Simulation summary

crystal & space group & case & method & remark & calculated band gap [eV] & experiment \\
\hline
Bi4CaGd4O13 & C2/m, #12 & - & hybrid DFT (HSE06) & - & 1.8 & - \\
AlN2Ta & P6_3/mmc, #194 & - & DD-RSH-CAM with spin-orbit coupling & - & 1.6 & - \\
F2OSn2 & C2/m, #12 & - & hybrid DFT (HSE06) & - & 3.1 & - \\
Cs2PdTe2 & Immm, #71 & - & DD-RSH-CAM with spin-orbit coupling & - & 1.6 & - \\
Ca2Hf3O10S2Sr4 & P2_1/c, #14 & - & DD-r2SCANH with spin-orbit coupling & - & 5.0 & - \\
Ge19Si4Sn3 & P1, #1 & - & r2SCAN+rVV10 & - & 0.8 & - \\
CCa4N4 & P-1, #2 & - & hybrid DFT (HSE06) & - & 2.8 & - \\
Ge7Hf6Pd16 & Fm-3m, #225 & - & DFT (LDA) & - & 0.0 & - \\
RbScTe2 & R-3m & - & hybrid DFT (HSE06) & - & 1.6 & - \\
CaMoO6Pt & P312, #149 & - & hybrid DFT (HSE06) & - & 2.7 & - \\
Bi2C2KNa2O13RbSi2 & P1, #1 & - & hybrid DFT (HSE06) & - & 5.1 & - \\
TlCu3Ni3Ga(P2O7)4 & P1 & - & r2SCAN+U & - & 0.4 & - \\
GaKSe4Zr & C2/m, #12 & - & hybrid DFT (HSE06) & - & 1.7 & - \\
Al2CaS4 & Pnma, #62 & - & hybrid DFT (HSE06) & - & 3.9 & Al2CaS4 (Fddd): optical gap = 4.83 eV (at 13 K, by optical absorption, on a single crystal) \\
Al8As6Se4Zn & C222, #21 & - & G0W0 with spin-orbit coupling & - & 2.7 & - \\
As2Si4Ta2W & I4/mmm, #139 & no spin & r2SCAN+rVV10 & - & 0.0 & - \\
LiCuP2S6 & P42/m & - & hybrid DFT (HSE06) & - & 2.5 & - \\
Ba4Bi2Te & I-42d, #122 & - & hybrid DFT (HSE06) & - & 1.4 & - \\
Sr5Bi2Te2 & Cmce & - & hybrid DFT (HSE06) & - & 1.4 & - \\
IInK2O6 & Fm-3m, #225 & - & hybrid DFT (HSE06) & - & 1.0 & - \\
GeIrTa & Pnma, #62 & - & hybrid DFT (HSE06) & - & 0.0 & GeIrTa (cubic half-Heusler (LiAlSi-type), F-43m): band gap = 1.64 eV (ceramic, 300 K, UV-vis diffuse reflectance) \\
Dy4O5S & P-3m1, #164 & - & an optimally tuned hybrid & 4f levels left out & 5.1 & - \\
ordered MgBe3Te1.5Se2.5 & P1, #1 & - & hybrid DFT (HSE06) & - & 3.0 & - \\
CaHfO3 & P4_2mc, #105 & - & hybrid DFT (HSE06) & - & 6.0 & - \\